vdW-DF-cx run on Li2HCl3 in R-3m finished: computed VBM–CBM gap = 5.81 eV
r²SCAN run on monoclinic LiSbS2 in P2_1/m finished: formation energy per atom = -0.74 eV atom⁻¹
PBEsol with the coupling to phonons run on hexagonal LuPdZn in P-62m finished: γ = 8.34 mJ/(mol K²)
r²SCAN run on orthorhombic Ba2CaTi3O9 in Pmm2 finished: magnetic moment = 0.00 μB per atom
r²SCAN+rVV10 run on rhombohedral MgMnBr6 in R-3 finished: density = 4.54 g/cm³, E_compound − E_competing phases = 111 meV/atom, energy of cohesion = 2.77 eV atom⁻¹
r²SCAN+rVV10 run on tetragonal BaCdBiP in P4/nmm finished: magnetic moment = 0.00 μB per atom
r²SCAN run on orthorhombic CuZn3 in Cmcm finished: formation energy per atom = -0.07 eV atom⁻¹ [expt.: CuZn3 (phase not stated): formation enthalpy -33.5 kJ/mol, or -0.0867 eV/atom (298 K)]
HSE06 run on hexagonal CsMgCl3 finished: computed direct band gap = 6.65 eV [expt.: band gap 8.5 eV]
r²SCAN+rVV10 run on tetragonal Ba2ZrO3F2 in I-4m2 finished: total (electronic + ionic) dielectric constant = 18.1
r²SCAN+rVV10 run on tetragonal KAg2SbS4 in I-42m finished: magnetic moment = 0.00 μB per atom
r²SCAN+rVV10 run on cubic ThZr3 in Pm-3m finished: mean atomic volume = 25.0 Å^3/atom
r²SCAN run on tetragonal YbCoIn5 in P4/mmm finished: magnetic moment = 0.00 μB per atom